SevenNet-l3i5 (machine-learned potential) gives AgTlO2 in R-3m, No. 166 ((11-20) in-plane biaxial strain of +2.4%) an energy relative to the unstrained cell of 9.802 meV/atom and a mean in-plane stress, positive in tension of 3.812 GPa.
MGGAC predicts that AlB5N5As in P-6m2, No. 187 (in the AlB5N5P lattice) has a density of states within about 0.4 eV of the Fermi level of 0.033 states/eV per atom.
PET-OMat-S (machine-learned potential) predicts that TiPd2CoSi4 in Pm, No. 6 has a shear modulus (Hill average) of 45.56 GPa, a Young's modulus (Hill average) of 122.0 GPa, a Poisson's ratio (Hill average) of 0.339, a longitudinal speed of sound in a polycrystal of 5.404 km/s, a transverse speed of sound in a polycrystal of 2.669 km/s and an elastic Debye temperature of 369.9 K.
HSE06 gives RbNiO6I in P312 (remark: doubtful) a hole mass (harmonic mean over directions) of 8.479 m_e.
MACE-MPA-0 (machine-learned potential) predicts that β-cristobalite-type GeO2 in I-42d, No. 122 has a bulk modulus of 26 GPa. Experimentally, GeO2 (P42/mnm) has a bulk modulus of 259 GPa (single crystal, ultrasonics).
r2SCAN+rVV10 predicts that SnTe2 in P6_3mc, No. 186 (ε = +3% along [0001], all other strain components zero) has a density of states within about 0.2 eV of the Fermi level of 0.367 states/eV per atom.
PBEsol predicts that ZrIrNiSn in R3m (+2.4% uniaxial strain along [11-20], other dimensions held) has a density of states within about 0.2 eV of the Fermi level of 0.746 states/eV per atom, a mean Fermi velocity of 3.118 10⁵ m/s, an energy relative to the unstrained cell of 5.445 meV/atom and a uniaxial stress, positive in tension of 5.121 GPa.
HSE06 gives HfZr4Se5Te5 in P3m1 (remark: doubtful: it includes the strain energy of another functional's geometry) a formation energy of -1.29 eV/atom.
SevenNet-l3i5 (machine-learned potential) gives Ba2NbSnO6 in P4/mmm, No. 123 a formation energy of -2.46 eV/atom.
optB86b-vdW gives TaSnSi4CGe5 in R3, No. 146 a density of states within about 0.4 eV of the Fermi level of 0.431 states/eV per atom.
HSE06 gives RbScGaF7 in Amm2, No. 38 (ε = +2.4% along [001], all other strain components zero) a mean distance to the nearest neighbour of 2.079 Å, a shortest distance from Rb to its first shell of neighbours of 2.850 Å and a longest distance from Rb to its first shell of neighbours of 3.361 Å.
HSE06 predicts that Sr2Pd3CuBi4 in P-4m2 (-2.4% uniaxial strain along [100]) has a volume of 25.2 Å³/atom.
MS0 gives MgLaFe2Sb2 in P-3m1, No. 164 a magnetic moment of 0.74 μB/atom.
HSE12 gives PtNi3Si2 in P-6m2, No. 187 (at 4.5 GPa) a calculated band gap of 0.00 eV.
LDA gives Ni2MoS2Se4 in P3m1, No. 156 a volume of 17.8 Å³/atom.
r2SCAN+D3(BJ) predicts that C23H25NO4 in P-1 (remark: doubtful: the cell isn't fully relaxed) has a calculated smallest direct gap of 2.000 eV.
r2SCAN predicts that Ti2HfVN4 in R3m, No. 160 ((0001) in-plane biaxial strain of +1.5%) has a lattice constant a of 3.091 Å, a lattice constant c of 29.09 Å, a density of 7.888 g/cm³, a mean distance to the nearest neighbour of 2.146 Å, a shortest distance from V to its first shell of neighbours of 2.117 Å and a longest distance from V to its first shell of neighbours of 2.144 Å.
r2SCAN predicts that CsAlSe3 in Cc, No. 9 has a formation energy of -1.10 eV/atom.
PET-OMat-S (machine-learned potential) gives AlSb in Pa-3 a shear modulus (Hill average) of 23.85 GPa, a Young's modulus (Hill average) of 60.90 GPa, an elastic constant C11 of 78.30 GPa, an elastic constant C12 of 29.08 GPa, an elastic constant C44 of 23.35 GPa and a Poisson's ratio (Hill average) of 0.277. Experimentally, AlSb (F-43m) has a shear modulus of 33 GPa (polycrystal, 298 K) and a Poisson's ratio of 0.268 (isotropic average of measured elastic constants). Experimentally, AlSb (zincblende, F-43m) has a Young's modulus of 79.4 GPa (isotropic polycrystal average).
PBEsol predicts that Nb5VCoAg in Pmm2, No. 25 (remark: without LO-TO splitting) has a highest zone-center phonon of 292 cm-1.
HSE06 gives CsLiTeBr4Cl2 in C2, No. 5 a lattice constant a of 6.892 Å, a lattice constant b of 12.17 Å, a lattice constant c of 8.072 Å, a density of 3.229 g/cm³, a mean distance to the nearest neighbour of 2.719 Å and a β of the conventional cell of 92.32 °.
vdW-DF2 predicts that InAl2B5N8 in P3m1, No. 156 has a density of states within about 0.4 eV of the Fermi level of 0.207 states/eV per atom.
HSE06 predicts that Zr3Nb3Ir2 in Pmm2, No. 25 has a density of states within about 0.2 eV of the Fermi level of 0.617 states/eV per atom.
r2SCAN gives Rh3Pb2S2 in R-3m (+0.8% biaxial strain in the (0001) plane) a strain normal to the (0001) plane of -0.712 %.